crystal & symmetry & case & method & remark & result & experiment \\
\hline
AuO$_{2}$ & Pnma & - & r2SCAN+rVV10 & - & net magnetization 0.0 μB per atom & - \\
RbRu2O6 & P-31m & - & r²SCAN & - & bulk modulus B 57 GPa & - \\
ordered Rb0.25K0.75CuTe & P-3m1 & - & r²SCAN & - & volume 29 A^3/atom & - \\
K2As3 & Fddd & - & HSE06 & - & calculated band gap 1.2 eV & - \\
Na2SiTeSe2 & Cmc21 & - & r2SCAN+rVV10 & - & calculated band gap 2.3 eV & - \\
Ag$_{2}$HgGeTe$_{2}$S$_{2}$ & C2 & - & r2SCAN+rVV10 & - & calculated band gap 0.4 eV & - \\
MnCoRhSb & P4/nmm & - & r²SCAN & - & max. atomic moment 3.84 μB; magnetization 1.20 T; magnitude of the spin polarization at the Fermi level 97 %; min(E$_{non}$-FM) − E$_{FM}$ 87 meV per magnetic atom & MnCoRhSb (alloy, F-43m): saturation moment per atom = 1.375 μB (5 K, SQUID magnetometry) \\
AcGaN$_{2}$ & P4/nmm & - & HSE06 & - & calculated band gap 0.5 eV & - \\
YRh6As4 & P-6m2 & interstitial H & r²SCAN & - & binding energy E$_{b}$ of one inserted H atom -0.70 eV; change in cell volume induced by one extra hydrogen atom 7.1 Å³; total magnetic moment of the cell with one extra H atom relative to the pristine cell 0.00 μB & - \\
HfNb2O6 & P42/mnm & - & r²SCAN & - & formation energy per atom -3.1 eV atom⁻¹ & - \\
CsMg$_{2}$Cu$_{3}$P$_{2}$ & R$\bar{3}$m & - & PBEsol & - & net magnetization 0.0 μB per atom & - \\
Sn$_{3}$BN$_{3}$ & P6$_{3}$/m & (11$\bar{2}$0) slab & r²SCAN & - & surface energy 0.5 J/m^2 & - \\
NaBa$_{2}$OsO$_{6}$ & Fm$\bar{3}$m & neutral point defect $\mathrm{V_{O}}$ & r²SCAN & - & ΔM$_{tot}$ per vacancy 2.09 μB & - \\
PbO & P4/nmm & (0 0 1) slab & r²SCAN & - & semilocal ionisation potential IP = E$_{vac}$ − E$_{V}$ 4.26 eV; semilocal electron affinity χ = E$_{vac}$ − E$_{C}$ 2.42 eV & - \\
FeAl(AsO$_{4}$)$_{2}$ & C2 & - & r2SCAN+U & - & net magnetization 0.0 μB per atom & - \\
γ-Na$_{2}$MoO$_{4}$ & - & - & r²SCAN & - & volume 15 A^3/atom & Na2MoO4 (Fd-3m): volume = 13.50 Å³/atom (298 K, diffraction) \\
HoNi4Zn & F-43m & - & r²SCAN & 4f moments left out & net magnetization 0.0 μB per atom & - \\
NbV$_{2}$O$_{6}$ & Pc & - & r2SCAN+U & - & max. atomic moment 1.41 μB; magnetization 0.36 T; min(E$_{non}$-FM) − E$_{FM}$ 4.8 meV per magnetic atom & - \\
SrSc4O6 & Cmcm & - & r²SCAN & - & rigidity modulus 86 GPa; Young's modulus E 219 GPa & - \\
Na$_{3}$Li$_{12}$MgV$_{15}$SiO$_{48}$ & P1 & - & r²SCAN & - & net magnetization 0.0 μB per atom & - \\
Ta48PdSi15 & P1 & - & r²SCAN & - & volume 17 A^3/atom & - \\
LiThCu$_{4}$ & F$\bar{4}$3m & - & r²SCAN & - & volume 16 A^3/atom & - \\
Ag$_{24}$TcSb$_{7}$O$_{31}$F & P1 & - & HSE06 & - & calculated band gap 0.7 eV & - \\
Zn15Ni13Mn2O30(OH)2 & Cm & - & r2SCAN+U & - & volume 9 A^3/atom & - \\